trigonal TiTaN (space group P31m) by DFT (PBEsol) => ΔH_f -1.3 eV/atom
rhombohedral NbHfO4 (space group R-3m) by DFT (PBE) => ΔH_f -2.9 eV/atom
Mn2Nb Laves phase by PET-OMat-S (machine-learned potential) => ΔH_f -0.2 eV/atom [experiment: formation enthalpy -45.04 kJ/mol (C14 Laves, MgZn2-type, 298 K, drop isoperibolic calorimetry in Ni bath)]
rhombohedral Al4Ga3P7 (space group R3m), R3m ordering, 29% unlike pairs by DFT-LDA (remark: doubtful: it includes the strain energy of another functional's geometry) => ΔH_f -0.5 eV/atom
trigonal V8Mn2CGe6 (space group P-31m) by DFT (PBE) => ΔH_f -0.3 eV/atom
Nb2Si (space group P-3m1) by r2SCAN meta-GGA (remark: doubtful: it includes the strain energy of another functional's geometry) => ΔH_f -0.1 eV/atom
cubic CuK2AsCl6 (space group Fm-3m) by DFT (PBEsol) => ΔH_f -1.2 eV/atom
Mo4CoPtNi2 (space group P4/mmm) by DFT (PBEsol) => ΔH_f -0.1 eV/atom
HfW2CrN2 (space group P4mm) by SevenNet-0 (machine-learned potential) => ΔH_f -0.7 eV/atom
rhombohedral Ni2CaAs2O8 (space group R-3) by PBE+U => ΔH_f -1.9 eV/atom
orthorhombic Zr2PbSnO6 (space group Pmm2) by r2SCAN meta-GGA (remark: doubtful: it includes the strain energy of another functional's geometry) => ΔH_f -2.7 eV/atom
trigonal Al5InN6 (space group P31m) by DFT (PBE) => ΔH_f -1.1 eV/atom
Sc3Y2N5 (space group I4/mmm) by optB86b-vdW => ΔH_f -2.0 eV/atom
TiCoTe4 (space group P2/m) by DFT-LDA (remark: doubtful: it includes the strain energy of another functional's geometry) => ΔH_f -0.3 eV/atom
TmFe4Ge2 (space group P42/mnm) by DFT (PBE) => ΔH_f -0.3 eV/atom
hexagonal Ir6MoNb (space group P-6m2) by r2SCAN meta-GGA => ΔH_f -0.5 eV/atom
tetragonal Hf2Rb2O5 (space group P4/mmm) by DFT (PBE) => ΔH_f -2.7 eV/atom
tetragonal AlBiSb2 (space group P-4m2) by DFT (PBE) => ΔH_f 0.1 eV/atom
In2PN (space group P-4m2) by r2SCAN meta-GGA => ΔH_f -0.1 eV/atom
monoclinic WZrSe4 (space group P2/m) by PBE+D3(BJ) => ΔH_f -0.8 eV/atom
tetragonal SnNbPb2O6 (space group P4/mmm) by r2SCAN meta-GGA => ΔH_f -1.9 eV/atom
orthorhombic NiPdCo2 (space group Cmmm) by r2SCAN meta-GGA (remark: doubtful: it includes the strain energy of another functional's geometry) => ΔH_f 0.1 eV/atom
trigonal B3NP2 (space group P3m1) by DFT (PBE) => ΔH_f -0.2 eV/atom
β-niobium subnitride by SevenNet-0 (machine-learned potential) => ΔH_f -0.9 eV/atom [experiment: formation enthalpy -255.6 kJ/mol (298.15 K, combustion bomb calorimetry)]
trigonal Cu3NiIr2 (space group P-3m1) by revTPSS (remark: doubtful: it includes the strain energy of another functional's geometry) => ΔH_f 0.1 eV/atom
tetragonal ZnCd2Pt (space group P4/mmm) by SevenNet-l3i5 (machine-learned potential) => ΔH_f -0.2 eV/atom
trigonal PdNiCo10 (space group P3m1) by PET-OMat-S (machine-learned potential) => ΔH_f 0.0 eV/atom
trigonal HfSeTe (space group P3m1) by PET-OMat-S (machine-learned potential) (remark: doubtful: it includes the strain energy of another functional's geometry) => ΔH_f -1.1 eV/atom
hexagonal Nb5VN6 (space group P-6m2) by PET-OMat-S (machine-learned potential) => ΔH_f -1.0 eV/atom
cubic perovskite TiSnO3 by WC => ΔH_f -2.3 eV/atom
rhombohedral CoRu (space group R-3m) by BLYP (remark: not the ground state; doubtful: it includes the strain energy of another functional's geometry) => ΔH_f 0.3 eV/atom
GeSi3O8 (space group P3m1) by WC (remark: doubtful: it includes the strain energy of another functional's geometry) => ΔH_f -2.5 eV/atom